crystal, space group, system, method, remark, result, experiment
paraguanajuatite (Bi2Se3), -, -, PBE, -, average volume per atom 32.1 Å3/atom, volume 28.38 Å³/atom (diffraction)
La4Cu6MnS10, P-1, -, AM05, -, length of lattice vector a 6.502 angstrom; lattice parameter b 7.218 angstrom; unit-cell edge length c 8.711 angstrom; angle between the b and c axes 83.27 °; beta 74.11 °; unit-cell parameter γ 89.76 °, -
KV2O4(IO3)3, Ima2, -, PBE, -, average volume per atom 16.0 Å3/atom, "volume 15.30 Å³/atom (293 K, diffraction)"
Cr3C2, Pnma, -, r²SCAN+D3, in its own antiferromagnetic order, net magnetic moment μ 0.00 μB/atom, -
BaAg2SnS4, I222, -, PBE0, -, length of lattice vector a 6.850 angstrom; lattice parameter b 7.281 angstrom; unit-cell edge length c 8.215 angstrom, "a = 6.885, b = 7.122, c = 8.136 Å (single crystal, single-crystal X-ray diffraction, on the paper's own axes)"
alpha-Bi2O3, P21/c, -, optB88-vdW, -, ΔEf -1.38 eV atom⁻¹, formation enthalpy -137.1 kcal/mol (291 K)
hcp Er, -, -, PBE+D3, 4f moments left out, net magnetic moment μ 0.00 μB/atom, saturation moment per atom 9 μB
WAl4, Cm, -, PBE+D3, -, length of lattice vector a 5.220 angstrom; lattice parameter b 17.612 angstrom; unit-cell edge length c 5.177 angstrom; beta 99.80 °, -
Ca3Ga3TaSi2O14, P321, structure relaxed with r2SCAN+rVV10, r2SCAN, -, ε_inf 3.29, -
D023 HfAl3, I4/mmm, -, PBEsol, -, ΔEf -0.41 eV atom⁻¹, "formation enthalpy -148 kJ/mol (powder, 300 K, high-temperature direct drop calorimetry)"
C15 YFe2, Fd-3m, -, revPBE, -, length of lattice vector a 7.352 angstrom, a = 7.372 Å
sinoite (Si2ON2), -, -, SCAN, -, length of lattice vector a 8.867 angstrom; lattice parameter b 5.489 angstrom; unit-cell edge length c 4.846 angstrom, "a = 8.871, b = 5.491, c = 4.85 Å (diffraction, on the paper's own axes)"